Computed values

dinickel boride (I4/mcm), at 8 GPa; CHGNet 0.3.0 (machine-learned potential); mean atomic volume 8 Å3/atom; vs experimental value: Ni2B (I4/mcm) at ambient pressure: volume 8.82 Å³/atom (diffraction)
AuScGe (P63mc), +1% uniaxial strain along [11-20]; r²SCAN; mean atomic volume 19 Å3/atom; vs experimental value: unstrained AuScGe (P63mc): volume 18.34 Å³/atom (diffraction)
Al2Au2S2TeSe (P1); r²SCAN; mean atomic volume 25 Å3/atom
ZrHfO (P3m1); HSE06; mean atomic volume 16 Å3/atom
Co2FeAl (Fm-3m), -1.2% uniaxial strain along [001]; PBEsol; mean atomic volume 11 Å3/atom
Y3CuSi2Al3 (P-62m); r²SCAN; mean atomic volume 19 Å3/atom
EuGe2-type barium silicide, at 4 GPa; OFR2; mean atomic volume 23 Å3/atom; vs experimental value: BaSi2 (P-3m1) at ambient pressure: volume 25.20 Å³/atom (diffraction)
In4SnPb3 (C222); PBEsol; mean atomic volume 28 Å3/atom
Al4GaN2As3 (R3m), +1.5% biaxial strain in the (0001) plane; AM05; mean atomic volume 18 Å3/atom
Zr4RhGa (I422); r²SCAN; mean atomic volume 20 Å3/atom
BAl3Sb4 (R3m), at 0.5 GPa; LDA; mean atomic volume 26 Å3/atom
GaIn3PSb3 (R3m), at 1 GPa; r²SCAN; mean atomic volume 31 Å3/atom
aluminium monoselenide (Immm); LDA; mean atomic volume 19 Å3/atom
Li4TeSeS4 (C2/m); SCAN+rVV10; mean atomic volume 19 Å3/atom
KSeO2Cl (P21/m); HSE06; mean atomic volume 25 Å3/atom
In6Zr3HfMg2 (I4mm), at 4.5 GPa; PET-OMAD-S (machine-learned potential); mean atomic volume 20 Å3/atom
GaIn2La3 (P-3m1), +1.5% uniaxial strain along [11-20]; r²SCAN; mean atomic volume 30 Å3/atom
CuPb2As3 (Cc); HISS; mean atomic volume 27 Å3/atom
AlIn4Sb5 (I-4m2); PBEsol; mean atomic volume 33 Å3/atom
Ru2ZrGe (P4/mmm); PBEsol; mean atomic volume 15 Å3/atom
fluorite-type In2Pt; r²SCAN (remark: doubtful: two programs disagree under PBEsol); mean atomic volume 22 Å3/atom; vs experimental value: volume 21.37 Å³/atom (diffraction)
hydrogen chloride phase III, at 1 GPa; HSE06+D3; mean atomic volume 18 Å3/atom; vs experimental value: HCl (Cmc21) at ambient pressure: volume 19.77 Å³/atom (diffraction)
CoTa3 (P4/mmm); PBEsol; mean atomic volume 16 Å3/atom
Ru3Nb2Mg (P4/mmm); r2SCAN+rVV10; mean atomic volume 16 Å3/atom